Calculated properties

[GW (G₀W₀@PBE)] Hf3SiO8 (C2/m): calculated E_gap = 4.39 eV
[B3LYP] wurtzite GaN (P63mc): calculated E_gap = 3.47 eV; vs measured: band gap = 3.4 eV (2H)
[r2SCAN] trigonal TiNbC (P3m1), -1.5% biaxial strain parallel to (0001): calculated E_gap = 0.00 eV
[PBE] monoclinic V2W3 (C2/m): calculated E_gap = 0.00 eV
[TPSS] GeSi7C8 (Cm), on the lattice of SnSi7C8: calculated E_gap = 2.10 eV
[PBE0@PBE] HfSn2S5Se, ultrathin sheet, in-plane strain: -2.4%, biaxial: calculated E_gap = 2.05 eV
[HSE06] trigonal SnPbS4 (P3m1): calculated E_gap = 1.25 eV
[LDA] rhombohedral InBAsSb (R3m), at the lattice parameters of GaBAsSb: calculated E_gap = 0.00 eV
[HSE06@PBE] hexagonal SnZnSSe (P-6m2), 1 GPa: calculated E_gap = 1.55 eV
[PBEsol] ZrPtSe3Te, ultrathin sheet, in-plane strain: -1%, biaxial: calculated E_gap = 0.00 eV
[PBEsol+D3] Mg3H4O5 (P-3m1): calculated E_gap = 4.27 eV
[PBE] rhombohedral ZnGeN2 (R3m), 2.5 GPa: calculated E_gap = 0.00 eV; vs measured: ZnGeN2 (Pna21) at ambient pressure: band gap = 3.2 eV (powder, diffuse reflectance at room temperature)
[GW (G₀W₀@PBE)] orthorhombic BiSbO4 (Cmmm): calculated E_gap = 1.70 eV
[SCAN] monoclinic ordered PtPdGe0.5Si1.5 (Pm), 10 GPa: calculated E_gap = 0.00 eV
[PBEsol] tetragonal B2NAs (P-4m2), ε_[001] = -1.5%, uniaxial: calculated E_gap = 0.00 eV
[HSE06] tetragonal TiGeO4 (P-421m): calculated E_gap = 3.13 eV